{"compound": "Li2ThSnSe4", "space_group": "P2/m, #10", "method": "PBEsol", "cell volume per atom [Å^3/atom]": 24.0}
{"compound": "Hf2TiSnC4", "space_group": "P3m1, #156", "method": "mBJ", "effective mass of electrons [mₑ]": 0.65}
{"compound": "MgLaScZrO", "space_group": "Pmmm", "method": "HSE06", "DOS near EF (about ±0.4 eV) [states/eV per atom]": 0.587, "highest Γ-point phonon frequency of the simulation cell [1/cm]": 418.0}
{"compound": "SrHfO3", "space_group": "R-3, #148", "method": "r2SCAN", "ρ_calc [g cm⁻³]": 7.051, "mean nearest-neighbor separation [angstrom]": 2.131, "a [angstrom]": 5.648, "cell length c [angstrom]": 16.07, "mean bond length between the Sr site and its 6 nearest neighbours [angstrom]": 2.533, "measured": "SrHfO3 (perovskite): density = 7.74 g/cm³ (from unit-cell volume)"}
{"compound": "half-Heusler TiPtSn", "method": "PET-OMAD-S (machine-learned potential)", "bulk modulus [GPa]": 143}
{"compound": "Mg3MoW2Rh6", "space_group": "Cmmm, #65", "method": "r²SCAN+rVV10", "remark": "doubtful: it includes the strain energy of another functional's geometry", "energy relative to the composition-weighted average of MgWRh2 and MgMoRh2 in their P4/mmm forms [meV atom⁻¹]": -1.738}
{"compound": "Au3PS4", "space_group": "P-43m, #215", "method": "PBEsol", "bulk modulus [GPa]": 82}
{"compound": "SrSnN2O8", "space_group": "C2/m, #12", "method": "GW (G0W0@r²SCAN)", "calculated E_gap [eV]": 5.42}
{"compound": "Al4PAs2Sb", "space_group": "Pmm2", "method": "PET-OMAD-S (machine-learned potential)", "polycrystalline shear modulus in the Voigt-Reuss-Hill approximation [GPa]": 34.53, "Young's modulus (Voigt–Reuss–Hill average) [GPa]": 88.10, "isotropic Poisson ratio (VRH)": 0.276, "Vickers hardness (empirical model) [GPa]": 5.213, "longitudinal sound speed in the polycrystalline material [km/s]": 5.558, "transverse wave speed cT in a polycrystalline solid [km/s]": 3.092}
{"compound": "Cs2Al2As2S", "space_group": "C2/m, #12", "system": "at 8 GPa", "method": "r2SCAN", "remark": "without LO-TO splitting", "top zone-centre optical mode [1/cm]": 502}
{"compound": "MgCu2GeO4", "space_group": "I-4, #82", "method": "r2SCAN", "cell volume per atom [Å^3/atom]": 11.8}
{"compound": "EuAgSeF", "space_group": "P4/nmm", "system": "+3% uniaxial strain along [110]", "method": "SOGGA", "cell volume per atom [Å^3/atom]": 18.6, "measured": "unstrained EuAgSeF (P4/nmm): volume = 19.89 Å³/atom (293 K, diffraction)"}
{"compound": "MgAs4", "space_group": "P21/c, #14", "method": "r2SCAN", "hole eff. mass (directional harmonic avg.) [mₑ]": 0.312, "highest Γ-point phonon frequency of the simulation cell [1/cm]": 286.1}
{"compound": "LaWO4", "space_group": "Cmmm, #65", "system": "on the lattice of ScWO4", "method": "HSE06", "DOS near EF (about ±0.2 eV) [states/eV per atom]": 0.158}
{"compound": "CdHg2Zn3Te6", "space_group": "P3m1", "method": "PBEsol", "min. optical phonon freq. at Γ (imag. as negative) [1/cm]": 17.68, "average κL at room temperature [W/m-K]": 1.576, "lattice thermal conductivity perpendicular to the c axis at room temperature [W/m-K]": 1.935, "average lattice thermal conductivity of the isotopically pure crystal at room temperature [W/m-K]": 1.602}
{"compound": "Pt2Cu", "space_group": "I4/mmm, #139", "method": "WC+SOC", "calculated E_gap [eV]": 0.00}
{"compound": "InAlPAs", "space_group": "Pmm2", "system": "-1.5% uniaxial strain along [001]", "method": "GFN1-xTB (tight binding)", "remark": "without LO-TO splitting", "top zone-centre optical mode [1/cm]": 398}
{"compound": "Ga2AlPSb2", "space_group": "P3m1, #156", "system": "+1.5% uniaxial strain along [1-100]", "method": "HSE06", "calculated E_gap [eV]": 0.00}
{"compound": "Co2WSi3", "space_group": "P-4m2, #115", "method": "PBEsol", "remark": "without LO-TO splitting", "top zone-centre optical mode [1/cm]": 408}
{"compound": "Na2AgBr3", "space_group": "Immm, #71", "system": "on the lattice of Na2AgCl3", "method": "r2SCAN", "static dielectric constant κ": 5.9}
{"compound": "HgZn2TeSe2", "space_group": "Imm2, #44", "method": "HSE06", "a [angstrom]": 4.249, "b lattice parameter [angstrom]": 4.223, "cell length c [angstrom]": 18.04, "ρ_calc [g cm⁻³]": 6.328, "mean nearest-neighbor separation [angstrom]": 2.552, "mean Te–neighbor distance (4 nearest neighbors) [angstrom]": 2.711}
{"compound": "ZnO2", "space_group": "Pa-3", "system": "-4.5% biaxial strain in the (001) plane", "method": "TASK", "calculated E_gap [eV]": 3.23, "measured": "ZnO2 (Pa-3): band gap = 4.6 eV (nanostructure, optical absorption)"}
{"compound": "Ti2PdNiZn2In2", "space_group": "P-4m2", "system": "on the lattice of Zr2PdNiZn2In2", "method": "PBEsol", "DOS near EF (about ±0.2 eV) [states/eV per atom]": 0.570}
{"compound": "BaWS4", "space_group": "I41/a, #88", "method": "r2SCAN", "cell volume per atom [Å^3/atom]": 28.9}
{"compound": "Hf2WS3Te3", "space_group": "P3m1, #156", "method": "EV93", "DOS near EF (about ±0.2 eV) [states/eV per atom]": 0.293}
{"compound": "SrSn2Te3", "space_group": "P-3m1, #164", "method": "PBEsol", "elastic tensor component C13 [GPa]": 33.56, "elastic tensor component C33 [GPa]": 64.53, "elastic tensor component C44 [GPa]": 40.73, "isotropic Poisson ratio (VRH)": 0.254, "longitudinal sound speed in the polycrystalline material [km/s]": 3.580, "transverse wave speed cT in a polycrystalline solid [km/s]": 2.056}
{"compound": "CrB-type NbB", "space_group": "Cmcm, #63", "method": "r2SCAN", "distance from niobium to the furthest atom in its first coordination sphere [angstrom]": 2.592}
{"compound": "zircon-type HfSiO4", "system": "+1% uniaxial strain along [001]", "method": "B3PW91", "cell volume per atom [Å^3/atom]": 10.8, "measured": "unstrained HfSiO4 (I41/amd): volume = 10.73 Å³/atom (diffraction)"}
{"compound": "NaAlTe2", "space_group": "P-4m2", "method": "PBEsol", "remark": "without LO-TO splitting", "top zone-centre optical mode [1/cm]": 357}
{"compound": "zircon-type ZrSiO4", "method": "PBEsol", "average κL at room temperature [W/m-K]": 21.27, "lattice thermal conductivity perpendicular to the c axis at room temperature [W/m-K]": 20.22, "c-axis component of the lattice thermal conductivity tensor at room temperature [W/m-K]": 23.38, "average lattice thermal conductivity of the isotopically pure crystal at room temperature [W/m-K]": 21.67, "measured": "thermal conductivity = 6.1 W/(m K) (zircon, ceramic), thermal conductivity = 0.0401 W/(cm K) (zircon, single crystal, in the basal plane, 318.7 K, natural crystal with some impurity), thermal conductivity = 4.05 W/(m K) (zircon, single crystal, along c, 311 K, natural mineral, high vacuum apparatus)"}
{"compound": "YTlSSe", "space_group": "P-6m2", "method": "LDA", "cell volume per atom [Å^3/atom]": 25.5}
{"compound": "Co3Ni", "space_group": "Pm-3m, #221", "system": "at 6 GPa", "method": "PBEsol", "cell volume per atom [Å^3/atom]": 10.1}